Calculated properties

Q: What does LAK give for trigonal Sc2Au4Cd3 in P-3m1 (remark: doubtful: it includes the strain energy of another functional's geometry)?
A: The formation energy from the elements is -0.44 eV/atom.

Q: What does PBEsol give for rhombohedral CdHg3Se2Te2 in R3m (pressurized to 2 GPa)?
A: The volume per atom is 30.2 Å3/atom.

Q: What does PBEsol give for Pt2Mo-type VNi2 in Immm (+3.6% biaxial strain in the (001) plane, other dimensions held)?
A: The mean density of states in a window of roughly ±0.2 eV centred on E_F is 0.967 states/eV per atom, the Fermi velocity averaged over the Fermi surface is 3.180 10⁵ m/s, the elastic strain energy is 45.11 meV/atom and the mean in-plane stress (negative in compression) is 16.56 GPa.

Q: What does HSE06 give for tetragonal Ca2MgAg4In3 in P-4m2?
A: The volume per atom is 24.2 Å3/atom.

Task: estimate the r²SCAN+rVV10 result for orthorhombic SnC6Si in Amm2 (+2% uniaxial deformation along [010], cell otherwise fixed).
Answer: refractive index n (λ = 193 nm) 1.111 and 193 nm extinction coefficient 0.934

Q: What does HISS+SOC give for tetragonal ScTa2Ga4 in I4/mmm?
A: The calculated E_g is 0.00 eV.

Q: What does r²SCAN0 give for cubic BaSrAgBi in F-43m (ε_biax = +1% in the (111) plane)?
A: The volume per atom is 35.3 Å3/atom.

Q: What does SG4 give for hexagonal Xe in P6_3/mmc (pressurized to 2 GPa)?
A: The m_h* (harmonic average over directions) is 1.143 m0.

Q: What does HSE06 give for orthorhombic Sr4SeTe3 in Cmmm (+2.4% uniaxial deformation along [100], cell otherwise fixed) (remark: doubtful)?
A: The electron effective mass is 0.36 m0.

Q: What does r²SCAN give for rhombohedral Ti2NbMo3 in R-3m?
A: The mean density of states in a window of roughly ±0.2 eV centred on E_F is 0.619 states/eV per atom, the isotropic shear modulus μ (Hill approximation) is 64.62 GPa, the E_VRH is 173.9 GPa, the single-crystal elastic constant C11 is 287.1 GPa, the single-crystal elastic constant C12 is 154.9 GPa and the single-crystal elastic constant C13 is 130.8 GPa.

Q: What does r²SCAN give for orthorhombic NaAgSe in Cmme (remark: doubtful: it relaxed to a cell whose proportions differ from the given one's by over 8%)?
A: The volume per atom is 27.2 Å3/atom.

Task: estimate the PET-OMat-S (machine-learned potential) result for La2Ir3RhGe4 in P-4m2 (remark: without LO-TO splitting).
Answer: highest-frequency Γ mode without LO–TO splitting 247 cm^-1

Task: estimate the r²SCAN result for monoclinic Ru2Co8Ni in C2/m.
Answer: magnetization M 1.65 μ_B/atom

Q: What does LDA give for orthorhombic TaMo2Pt2Al4 in C222 (pressurized to 4 GPa)?
A: The mean density of states in a window of roughly ±0.2 eV centred on E_F is 0.783 states/eV per atom.

Task: estimate the MACE-MPA-0 (machine-learned potential) result for monoclinic Sc6Mn3AlGa2C3 in C2/m (-2.4% uniaxial deformation along [100], cell otherwise fixed).
Answer: elastic strain energy 4.619 meV/atom and applied uniaxial stress (σ > 0 for tension) -4.151 GPa

Task: estimate the PBEsol result for tetragonal Ti2Fe2Rh2AlGa in P-4m2.
Answer: single-crystal elastic constant C33 371.7 GPa, single-crystal elastic constant C44 119.5 GPa, Poisson's ratio (Voigt–Reuss–Hill average) 0.270, polycrystalline longitudinal elastic wave velocity v_l 6.731 km/s, polycrystalline transverse sound velocity 3.777 km/s and elastic Debye temperature θ_D 534.9 K

Q: What does r²SCAN give for In2GaAlSb4 in Amm2 (-0.5% biaxial strain in the (001) plane)?
A: The volume per atom is 31.9 Å3/atom.

Q: What does HSE06 give for trigonal NaCrS2 in P-3m1 (lattice fixed to that of NaRhS2)?
A: The magnetization M is 0.75 μ_B/atom.

Task: estimate the PBEsol result for SbSeO in I4/mmm.
Answer: volume per atom 18.8 Å3/atom

Task: estimate the SevenNet-l3i5 (machine-learned potential) result for hexagonal CrSi2 (remark: without LO-TO splitting).
Answer: highest-frequency Γ mode without LO–TO splitting 391 cm^-1
In the lab, it shows a highest zone-centre phonon of 456 cm⁻¹ (single crystal, 295 K, circularly polarised Raman).

Task: estimate the PBEsol result for orthorhombic Sr2Ta2O7 in Cmc2_1 (ε_biax = +3% in the (001) plane) (remark: doubtful).
Answer: m_h* (harmonic average over directions) 1.827 m0

Q: What does HSE06 give for orthorhombic MgFe2O3 in Immm (lattice fixed to that of MgCu2O3)?
A: The magnetization M is 1.33 μ_B/atom.

Task: estimate the PET-OMat-S (machine-learned potential) result for Lu2N in P63mc.
Answer: frequency of the lowest Γ-point optical mode (negative values denote imaginary frequencies) 23.11 cm^-1

Task: estimate the LDA+SOC result for tetragonal K2CaBr4 in I4/mmm.
Answer: calculated E_g 3.54 eV